Simulation summary

| Formula | Symmetry | System | experiment | Method | Remark | Formation energy from the elements [eV atom⁻¹] |
|---|---|---|---|---|---|---|
| In3As2Sb | I-4m2 | - | - | PET-OMAD-S (machine-learned potential) | - | -0.14 |
| NaAgH2F4 | C2/m | - | - | SevenNet-0 (machine-learned potential) | - | -1.78 |
| ordered PtS0.25Se1.75 | Pm | freestanding sheet, 1 layer | - | r²SCAN | doubtful: it includes the strain energy of another functional's geometry | -0.44 |
| GeBi2Te4 | R3m | - | GeBi2Te4 (alloy, R-3m): formation enthalpy = -114 kJ/mol, or -0.1688 eV/atom (quantitative DTA) | PET-OMat-S (machine-learned potential) | doubtful: it includes the strain energy of another functional's geometry | -0.17 |
| RuIrW2O10 | Cm | - | - | r²SCAN | doubtful: it includes the strain energy of another functional's geometry | -1.59 |
| ordered Sn0.375Si0.125Ge0.5 | P3m1 | - | - | SCAN | doubtful: it includes the strain energy of another functional's geometry | 0.13 |
| TiNbSi2 | Immm | - | - | GGA-PBE | - | -0.46 |
| Pb3Sn2Se4S | Cm | - | - | GGA-PBEsol | - | -0.50 |
| Al4In2P3As3 | Cm | - | - | GGA-PBE | - | -0.43 |
| WC-type niobium mononitride | - | - | NbN (hexagonal): formation enthalpy = -56.8 kcal/mol | GGA-PBE | - | -1.18 |
| hexagonal La2O3 | P-3m1 | - | formation enthalpy = -428.7 kcal/mol (hexagonal, 298.15 K) | GGA-PBEsol | - | -3.49 |
| BiSbTe3 | R3m | sheet, 1 layer | - | GGA-PBEsol | doubtful: it includes the strain energy of another functional's geometry | -0.12 |
| ordered Sb2Te2.5Se0.5 | Cm | - | - | r²SCAN | doubtful: it includes the strain energy of another functional's geometry | -0.13 |
| Mn3Co3AsSb2 | P-62m | - | - | GGA-PBE | - | -0.01 |
| PtNi5 | Pmmm | - | - | GGA-PBE | - | -0.02 |
| ZrMoN2 | P-6m2 | - | - | GGA-PBE | - | -0.86 |